First-principles data

- vacancy-ordered double perovskite cesium tellurium chloride [Fm-3m]: PET-OMAD-S (machine-learned potential) (remark: without LO-TO splitting) maximum zone-center phonon frequency (no LO-TO splitting) 279 cm^-1 [experiment: highest zone-centre phonon 286 cm⁻¹ (powder, Raman)]
- orthorhombic Pb2Cs2Cl3I3 [Pmm2], 1 GPa: DFT (PBE) electron effective mass 0.25 m0
- lead selenide, atomically thin sheet, +0.5% in-plane uniaxial strain perpendicular to the shortest lattice vector: HSE06 hybrid DFT calculated minimum direct band gap 1.693 eV
- orthorhombic LiNaSb2Se4 [Pmm2], -1% strain applied along the [001] axis: HSE06 hybrid DFT calculated minimum direct band gap 0.498 eV
- rock-salt lanthanum arsenide: revPBE average volume per atom 30.2 Å^3/atom [experiment: volume 29.09 Å³/atom (diffraction)]
- wüstite (iron(II) oxide), I4/mmm starting geometry: BLYP total magnetic moment per atom 2.00 μ_B/atom
- tetragonal barium manganese arsenide [I4/mmm], 20 GPa: optB88-vdW calculated E_g 0.00 eV
- orthorhombic Pb3SO6 [Cmcm]: r²SCAN+rVV10 (remark: doubtful) hole effective mass (harmonic mean over directions) 4.034 m0
- trigonal CuAgBr2 [P3m1]: DFT (PBE) calculated E_g 0.39 eV
- SnNbSe2Te2, atomically thin sheet: rev-vdW-DF2 mean density of states in a window of roughly ±0.2 eV centred on E_F 0.476 states/eV per atom
- AlB5P6 [Amm2]: PBE+D3(BJ) ρ 2.243 g/cm^3, mean NN distance 1.883 Å, lattice parameter a 6.880 Å, b-axis lattice constant 3.285 Å, unit-cell parameter c 17.48 Å, mean distance between the P site and its first-shell neighbors 1.880 Å
- MgPbZnS3 [Imm2], at 2 GPa: DFT-LDA calculated E_g 0.46 eV
- tetragonal TiHfPb2O6 [P4/mmm]: DFT (PBEsol) calculated minimum direct band gap 2.263 eV
- monoclinic SnCdSi2O6 [C2/c], (001) in-plane biaxial strain of +2.4%: r2SCAN meta-GGA maximum distance from Cd to its first-shell neighbors 2.515 Å, relative change in the (001) interplanar spacing -1.284 %
- hexagonal NbAlC2 [P6_3mc], at the lattice parameters of GaNbC2: r2SCAN meta-GGA calculated E_g 0.78 eV
- orthorhombic ZnCd2BeSe4 [Pmm2]: DFT (PBEsol) ρ 5.417 g/cm^3, mean NN distance 2.393 Å, lattice parameter a 4.010 Å, b-axis lattice constant 8.024 Å, unit-cell parameter c 5.859 Å, ⟨d_NN⟩ (Zn site, 4-fold coordination) 2.456 Å
- orthorhombic AuCsSe [Cmcm], +2.4% strain applied along the [100] axis: DFT (PBE) calculated E_g 1.70 eV
- tetragonal niobium arsenide [I4_1md], (001) in-plane biaxial strain of -2%: DFT (PBEsol) lattice parameter a 3.370 Å, unit-cell parameter c 11.85 Å, ρ 8.282 g/cm^3, mean NN distance 2.582 Å, shortest As nearest-neighbour distance 2.582 Å, maximum distance from As to its first-shell neighbors 2.591 Å [experiment: unstrained NbAs (I41md): a = 3.453, c = 11.672 Å; unstrained NbAs (tetragonal, I41md): density 7.93 g/cm³]
- cubic Si5Ge3 [P-43m], -0.75% strain applied along the [110] axis: SevenNet-0 (machine-learned potential) (remark: without LO-TO splitting) maximum zone-center phonon frequency (no LO-TO splitting) 369 cm^-1
- trigonal lanthanum oxide [P-3m1], +2.4% biaxial strain parallel to (10-10), zero out-of-plane strain: DFT-LDA minimum optical phonon frequency ω_min at the Γ point (imaginary modes negative) 100.2 cm^-1
- orthorhombic InSc6N7 [Immm], -1.5% strain applied along the [010] axis: DFT (PBE) electron effective mass 0.27 m0
- ScInGaAlO6 [R3], -1.5% biaxial strain in the (0001) plane: DFT (PBEsol) energy relative to the unstrained structure 6.437 meV/atom, ⟨σ_∥⟩ (tension positive) -6.272 GPa
- trigonal MoHfCN [P3m1]: MACE-MPA-0 (machine-learned potential) minimum optical phonon frequency ω_min at the Γ point (imaginary modes negative) 80.27 cm^-1
- Mg4SiGe [P4/mmm]: r2SCAN meta-GGA K_0 58 GPa
- Al4Se3S [P3m1]: PBE+D3(BJ) hole effective mass (harmonic mean over directions) 0.456 m0, shear modulus (VRH average) 19.08 GPa, Young's modulus (Voigt–Reuss–Hill average) 47.64 GPa, elastic modulus C11 96.97 GPa, elastic modulus C12 26.35 GPa
- aluminum arsenide: DFT (PBEsol) E_f -0.43 eV/atom [experiment: formation enthalpy -116.3 kJ/mol (298.15 K)]
- trigonal Mn2SrAs2 [P-3m1], (0001) in-plane biaxial strain of -2%: DFT (PBEsol) (remark: not the ground state) average volume per atom 19.2 Å^3/atom
- trigonal CoRu5 [P-3m1], (0001) in-plane biaxial strain of +3%: DFT (PBE) mean density of states in a window of roughly ±0.4 eV centred on E_F 1.024 states/eV per atom, DOS spin polarization near E_F -7.84 %, maximum local spin moment 1.271 μB, energy relative to the unstrained structure 40.27 meV/atom, ⟨σ_∥⟩ (tension positive) 15.09 GPa
- HfZr3O8 [Amm2], -3% biaxial strain in the (001) plane, other dimensions held: r2SCAN meta-GGA hole effective mass (harmonic mean over directions) 1.103 m0, energy relative to the unstrained structure 42.84 meV/atom, ⟨σ_∥⟩ (tension positive) -21.18 GPa
- orthorhombic InBa2SbSe5 [Cmc2_1]: r2SCAN meta-GGA (remark: doubtful: it includes the strain energy of another functional's geometry) E_f -1.37 eV/atom
- trigonal HgPb2STe2 [P3m1]: DFT (PBEsol) E_f -0.17 eV/atom
- Ba2TiNbO6 [P4/mmm]: DFT (PBEsol) (remark: without LO-TO splitting) maximum zone-center phonon frequency (no LO-TO splitting) 596 cm^-1